Calculated properties

Ga4Te2SeS in Pm by PBE+D3(BJ) => formation energy from the elements -0.45 eV atom⁻¹
rock-salt europium(II) oxide, (110) facet, thickness t = 7.0 Å by PBEsol (remark: doubtful) => DOS within ~0.2 eV of E$_{F}$ 0.854 states/eV per atom, electron spin polarization in an energy window around E$_{F}$ 92.32 %
tungstenite (tungsten disulphide) in P6$_{3}$/mmc, sheet, 4 monolayers by LDA => ionization potential (IP) 5.20 eV [experimental value: WS2 (R3m): ionisation energy = 5.74 eV (film, 1 layer)]
KHg$_{2}$ in Imma, (110) facet, thickness t = 4.3 Å by r2SCAN => mean NN distance 3.237 Å, slab thickness between the outermost nuclei 3.396 Å, minimum interatomic distance 3.090 Å
Bi3As5 in R3m, Ge substituting for As (next to 3 Bi), 10% Ge by PBE => a 8.231 Å
Al$_{8}$P$_{4}$Sb$_{3}$As in R3m, neutral antimony monovacancy, 32-site supercell, all Δμ = 0 relative to the elemental phases by PBE+D3(BJ) (remark: doubtful: it includes the strain energy of another functional's geometry) => defect formation enthalpy ΔH$_{f}$ 2.99 eV
2H-silicon carbide in P6$_{3}$mc, substitutional indium impurity at the silicon site, -0.75% biaxial strain in the (0001) plane, 1/18 doping by RPBE (remark: doubtful) => net spin magnetization integrated over the cell 0.334 μ_B, largest single-site spin moment (m$_{max}$) 0.030 μ_B
ordered NbW$_{0.5}$Mo$_{0.5}$ in Cmmm, (010) facet, thickness t = 6.8 Å by PBE (remark: doubtful: it includes the strain energy of another functional's geometry) => surface energy γ 2.64 J/m²
Ti$_{2}$FeCo in P4/mmm, substitutional manganese impurity at the cobalt site, x_Mn = 12.5% by r2SCAN (remark: doubtful) => DOS within ~0.4 eV of E$_{F}$ 0.516 states/eV per atom, electron spin polarization in an energy window around E$_{F}$ 39.11 %, net spin magnetization integrated over the cell 6.248 μ_B, largest single-site spin moment (m$_{max}$) 1.330 μ_B
IrSbS in Pmn21, (110) surface, 12.1 Å film by PBE (remark: doubtful: it includes the strain energy of another functional's geometry) => surface energy γ 0.92 J/m²
Ge2N2O in Cmc21, neutral Ge vacancy, 30-atom cell, from the pure elements by PBE => defect formation enthalpy ΔH$_{f}$ 9.50 eV
tetragonal hafnia, (100) facet, thickness t = 10.7 Å by revPBE => ionization potential (IP) 5.53 eV
ScAl$_{2}$InO$_{6}$ in Cm by PBEsol => electron effective mass 0.43 m₀
Bi2InSbTe6 in Cm by PET-OMat-S+D3(BJ) (machine-learned potential) => modulus of rigidity (Hill average) 15.73 GPa, VRH Young's modulus 41.14 GPa, Poisson's ratio (Hill) 0.308
Y$_{3}$NbO$_{7}$ in Cmcm by SevenNet-0+D3(BJ) (machine-learned potential) => formation energy from the elements -3.37 eV atom⁻¹
ordered W$_{0.5}$Mo$_{0.5}$Si$_{2}$, (100) film, film thickness ca. 8 Å, Miller indices {001} in the underlying tetragonal lattice, As substitution at the outermost Si positions by PW91 => DOS within ~0.2 eV of E$_{F}$ 0.715 states/eV per atom
K$_{2}$MoCl$_{6}$ (potassium hexachloromolybdate(IV)) in Fm-3m, (111) facet, thickness t = 11.2 Å by revPBE => vacuum work function 5.02 eV
ordered Hf$_{0.5}$Ti$_{0.5}$O$_{2}$ in C2/m, (100) facet, thickness t = 5.0 Å by PW91 => ionization potential (IP) 5.99 eV
GeSi$_{2}$N$_{4}$ in R3m by PW91 (remark: doubtful: it includes the strain energy of another functional's geometry) => formation energy from the elements -0.74 eV atom⁻¹
Al$_{4}$AsP$_{3}$O$_{16}$ in I-4 by LDA (remark: doubtful: it includes the strain energy of another functional's geometry) => ΔH$_{mix}$ relative to AlAsO$_{4}$ (I-4) and AlPO$_{4}$ (I-4) 1.395 meV atom⁻¹
TiNbGe2 in Cmmm by PBEsol => minimum optical phonon frequency ω$_{min}$ at the Γ point (imaginary modes negative) 34.93 cm⁻¹
AgBiOCl2 in Cmcm, sheet, 2 layers by LDA => energy of cleavage 1.07 J/m²
TiTaC in P3m1, (11-20) surface, 7.6 Å film by PBEsol => mean NN distance 2.067 Å, slab thickness between the outermost nuclei 5.988 Å, minimum interatomic distance 2.022 Å
Mg$_{8}$ZnCdO$_{10}$ in P2/m by HSE06@PBE => calculated electronic band gap 4.27 eV